Q: What does r2SCAN+D4 give for HLiO [R3m]?
A: The volume is 8 Å³ per atom.
As measured, HLiO (P4/nmm) has a volume of 9.08 Å³/atom (diffraction).

Task: estimate the PBE result for Eu$_{3}$Ge$_{4}$ [Immm].
Answer: calculated band gap 0.0 eV

Q: What does HSE06+D3 give for MoO$_{5}$V [P4/n]?
A: The net magnetic moment is 0.0 μB per atom.

Q: What does r²SCAN give for BU [Cmcm]?
A: The density is 14.85 g/cm³, the cohesive energy is 6.07 eV/atom and the states at Fermi level is 0.991 per eV per atom.

Q: What does r2SCAN+U, with Eu²⁺ and U = 5 eV give for Eu$_{2}$FeH$_{6}$ [Fm$\bar{3}$m]?
A: The band gap with the 4f electrons by r2SCAN+U is 1.59 eV.

Task: estimate the r2SCAN+rVV10 result for Al3PS3 [Cc].
Answer: net magnetic moment 0.0 μB per atom

Task: estimate the r²SCAN result for Ba$_{2}$FeMnO$_{5}$ [Aem2].
Answer: formation energy -2.4 eV per atom

Q: What does PBE give for Co2P [P-62m]?
A: The volume is 11 Å³ per atom.
In the lab, Co2P (Pnma) shows a volume of 10.92 Å³/atom (diffraction).

Q: What does r²SCAN give for LiN$_{2}$V [R3m]?
A: The net magnetic moment is 0.0 μB per atom.

Q: What does r2SCAN+rVV10 give for CuRb$_{2}$Sb [Cmcm]?
A: The bulk modulus is 19 GPa.

Q: What does the learned potential PET-OMat (on structures that it relaxed and DFT didn't) give for Ir$_{15}$Mo$_{4}$U [R$\bar{3}$m] (ion: Cu, by: interstitial)?
A: The migration barrier for interstitial Cu, by a learned potential is 0.97 eV.

Q: What does HSEsol give for CuPS [Cm]?
A: The net magnetic moment is 0.0 μB per atom.